Calculations on SbTeS2 (P1) with rVV10 yield a mean atomic volume of 28 Å3/atom.

With PET-OMat-S (machine-learned potential), we obtain for Na2LaScSeS3 (Pm) a mean atomic volume of 24 Å3/atom.

With DFT-PBEsol, we obtain for Ta2MnFeRu4 (I4/mmm) a mean atomic volume of 14 Å3/atom.

When Ga (Cmcm) is measured, the volume is 18.68 Å³/atom (257 K, diffraction). With DFT (LDA), we obtain for Ga (Cmcm) a mean atomic volume of 18 Å3/atom.

With CHGNet 0.3.0 (machine-learned potential), we obtain for Pb2SnSTe2 (P3m1) (at 3 GPa) a mean atomic volume of 29 Å3/atom.

With r²SCAN+D4, we obtain for RbK2Cu3P2 (R-3m) a mean atomic volume of 23 Å3/atom.

With DFT (r2SCAN), we obtain for InAlB2N4 (Pm) ([001] axis strained uniaxially by -0.75%) a mean atomic volume of 9 Å3/atom.

With MS1, we obtain for CsPbInCl6 (P312) a mean atomic volume of 38 Å3/atom.

Calculations on CoIrPt4 (C2/m) with MACE-MPA-0 (machine-learned potential) yield a mean atomic volume of 15 Å3/atom.

Calculations on CaZrGeO5 (C2/c) ((001)-plane biaxial strain: -1.6%) with CHGNet 0.3.0 (machine-learned potential) yield a mean atomic volume of 14 Å3/atom.

Calculations on Zn3Se2Te (Imm2) (-3% biaxial strain in the (001) plane) with SevenNet-l3i5+D3(BJ) (machine-learned potential) yield a mean atomic volume of 24 Å3/atom.

With WC, we obtain for LiCu3TiSe4 (P-43m) a mean atomic volume of 20 Å3/atom.

With DFT-PBEsol, we obtain for Na4BaP2 (R-3m) a mean atomic volume of 25 Å3/atom.

With DFT-PBEsol, we obtain for Pb2MgSnTe4 (R3m) a mean atomic volume of 31 Å3/atom.

Calculations on Sc2InSe (R-3m) with PET-MAD-S 1.6 (machine-learned potential) yield a mean atomic volume of 22 Å3/atom.

With PET-MAD-S 1.6 (machine-learned potential), we obtain for AlNb2MoW2 (C2/m) a mean atomic volume of 16 Å3/atom.